{"compound": "IrCoAl₂", "space_group": "#123", "system": "uniaxial strain ε = +1% along [110]", "method": "DFT (PBE)", "magnetic moment [μB/atom]": 0.1}
{"compound": "MnPtNi₂", "space_group": "#25", "system": "(001) plane strained biaxially by +2%, remaining dimensions unchanged", "method": "DFT (LDA)", "magnetic moment [μB/atom]": 1.2}
{"compound": "Mn3PtNi2Sb3", "space_group": "P3m1", "system": "-3% biaxial strain in the (0001) plane", "method": "DFT (r2SCAN)", "magnetic moment [μB/atom]": 1.4}
{"compound": "Ni3Pd", "space_group": "Fm-3m", "method": "DFT (PBE)", "magnetic moment [μB/atom]": 0.5, "expt.": "Ni0.75Pd0.25 (alloy, Fm-3m): saturation moment per atom = 0.59 μB"}
{"compound": "BiMnF6", "space_group": "Cmme", "method": "DFT (r2SCAN)", "magnetic moment [μB/atom]": 0.0}
{"compound": "CaCu5-type LaCo₅", "system": "uniaxial strain ε = +1% along [11̄00]", "method": "DFT (LDA)", "magnetic moment [μB/atom]": 1.1, "expt.": "unstrained LaCo5 (P6/mmm): saturation moment per atom = 1.21 μB"}
{"compound": "BaCr₄O₈", "space_group": "#148", "method": "DFT (r2SCAN)", "magnetic moment [μB/atom]": 0.8}
{"compound": "NbMoO₅", "space_group": "#38", "system": "at 6 gigapascals", "method": "HSEsol", "magnetic moment [μB/atom]": 0.1}
{"compound": "CuTi", "space_group": "Pm-3m", "system": "on the lattice of CuZr", "method": "DFT (PBE)", "magnetic moment [μB/atom]": 0.5}
{"compound": "Fe3Pd7Ga4", "space_group": "R3", "method": "DFT (PBE)", "magnetic moment [μB/atom]": 0.7}
{"compound": "MnIrCoNi₅", "space_group": "#47", "method": "DFT (r2SCAN)", "magnetic moment [μB/atom]": 1.3}
{"compound": "Ni20Zn3B6", "space_group": "Fm-3m", "method": "DFT (PBE)", "magnetic moment [μB/atom]": 0.0}
{"compound": "Cs₂LiCr₃F₁₂", "space_group": "#166", "method": "DFT (r2SCAN)", "magnetic moment [μB/atom]": 0.5}
{"compound": "FeSe", "space_group": "P63/mmc", "system": "-0.75% uniaxial strain along [1-100]", "method": "DFT (PBEsol)", "magnetic moment [μB/atom]": 0.9}
{"compound": "CoFe", "space_group": "R-3m", "method": "DFT (r2SCAN)", "magnetic moment [μB/atom]": 2.2, "expt.": "Fe0.5Co0.5 (Pm-3m): saturation moment per atom = 2.42 μB (magnetization)"}
{"compound": "Be₁₂V", "space_group": "#139", "system": "(001) in-plane biaxial strain of +1%", "method": "DFT (LDA)", "magnetic moment [μB/atom]": 0.0}
{"compound": "YRu₃Si₂", "space_group": "#191", "system": "using the YRu₃Al₂ cell parameters", "method": "DFT (r2SCAN)", "magnetic moment [μB/atom]": 0.2}
{"compound": "Sc₂PtNi₂Si₂", "space_group": "#55", "method": "DFT (PBE)", "magnetic moment [μB/atom]": 0.0}
{"compound": "manganese(II) iodide", "space_group": "#12", "method": "hybrid DFT (HSE06)", "magnetic moment [μB/atom]": 0.0}
{"compound": "Ag₃VO₃", "space_group": "#217", "method": "PBE+U", "magnetic moment [μB/atom]": 0.0}
{"compound": "Hf₂VSe₆", "system": "two-dimensional (2D) nanosheet, both in-plane lattice constants changed by +1%", "method": "WC", "magnetic moment [μB/atom]": 0.1}
{"compound": "antiperovskite Fe₃AlC", "system": "(110) plane strained biaxially by -2.25%, remaining dimensions unchanged", "method": "DFT (PBE)", "magnetic moment [μB/atom]": 0.6}
{"compound": "Cr2O3", "space_group": "R-3c", "system": "+0.5% biaxial strain in the (0001) plane", "method": "DFT (PBEsol)", "magnetic moment [μB/atom]": 0.0}
{"compound": "CoNiAl", "space_group": "P3m1", "method": "WC", "magnetic moment [μB/atom]": 0.4}